First-principles data

When Ir3Rh (100) (I4/mmm) (t_film = 3.8 Å) is calculated with DFT (PBEsol), the WF is 5.7 eV.

We ran DFT (PBE) on a neutral Ga monovacancy (site 1 of 2) in InGa2N3 (P6_3mc) (36 atoms per supercell, pure elements as reference) (remark: doubtful: it includes the strain energy of another functional's geometry) and found that its energy of formation is 7.4 eV.

When W3S4Se2 (Cm) is calculated with DFT (PBE), the computed widest gap in the density of states around E_F is 0.864 eV and the computed highest occupied to lowest unoccupied eigenvalue gap is 0.864 eV.

Measurements on SnS (Pnma) find a volume of 24.31 Å³/atom (diffraction). We ran DFT (PBE) on tin(II) sulfide (SnS) (Pnma) and found that its volume per atom is 26 A^3/atom.

We ran DFT (PBE) on orthorhombic cadmium diphosphide (010) (t_film = 5.5 Å) and found that its electron affinity is 3.6 eV.

When w-indium(III) nitride (11-20) (t_film = 5.3 Å) is calculated with DFT (PBE), the ionization energy is 5.1 eV.

When an As-for-O substitution (site 3 of 3) in Ge3SiO8 (Cmmm) (1-in-16 replacement) is calculated with HSE06@PBE, the computed widest gap in the density of states around E_F is 1.306 eV, the computed highest occupied to lowest unoccupied eigenvalue gap is 1.306 eV, the total spin magnetic moment of the cell is 1 μB and the maximum atom-resolved spin moment is 0.260 μB.

When a free-standing 2D crystal of W2Se3S (Cm) (layer number N = 1) is calculated with HSE06@PBE, the computed VBM–CBM gap is 2.1 eV.